DFT results

[r²SCAN] Hg1 Se1 Sn2 Te2 in No. 44: mass density = 7.236 g/cm³, mean nearest-neighbor separation = 2.951 Å, lattice parameter a = 4.365 Å, lattice parameter b = 5.957 Å, avg. NN distance at the Sn site (6 neighbors) = 3.064 Å
[M06-2X] chalcopyrite MgGeAs2: calculated E_g (direct) = 3.859 eV, median of the energy distribution of optical transitions = 6.997 eV
[PET-OMat-S (machine-learned potential)] tetragonal CrB in No. 141, at 10 GPa: volume = 8.1 A^3/atom [expt.: CrB (Cmcm) at ambient pressure: volume = 8.50 Å³/atom (diffraction)]
[r²SCAN] Co1 In1 S2 in No. 166: θ_D from elastic constants = 311.1 K
[HSE06] MgPbBi2 in P4/mmm: calculated electronic band gap = 0.00 eV
[HSE06] C8 Si5 Ta3 in No. 156 (remark: doubtful: it includes the strain energy of another functional's geometry): formation enthalpy = 0.00 eV per atom
[r²SCAN] Al2 Co1 Nb1 Ru2 in No. 51: lattice parameter a = 4.237 Å, lattice parameter b = 3.068 Å, c lattice constant = 12.62 Å, mass density = 8.257 g/cm³, mean nearest-neighbor separation = 2.525 Å
[r²SCAN] Ge2 Ru1 in No. 123: mass density = 8.464 g/cm³, mean nearest-neighbor separation = 2.505 Å, lattice parameter a = 2.968 Å, c lattice constant = 5.486 Å, avg. NN distance at the Ge site (5 neighbors) = 2.562 Å
[PBEsol] rokühnite (H4FeO2Cl2): total magnetic moment per atom = 0.44 μB per atom [expt.: saturation moment per atom = 0.4722 μB (in a saturating field, 4 K, static-field magnetization)]
[r²SCAN] F1 H7 Lu8 O8 in No. 160, at 5 GPa: orientationally averaged effective hole mass (harmonic average) = 1.216 m_0
[r²SCAN] Al5 Ga1 P4 Sb2 in No. 8, on the lattice of GaAl5P4As2: mean nearest-neighbor separation = 2.352 Å, avg. NN distance at the Sb site (4 neighbors) = 2.535 Å
[PET-OMat-S (machine-learned potential)] Co1 Ta1 in No. 221, -2% biaxial strain in the (001) plane (remark: not the ground state): E(ε) − E(0) = 5.410 meV per atom, direction-averaged in-plane stress σ_ip (positive for tension) = -3.315 GPa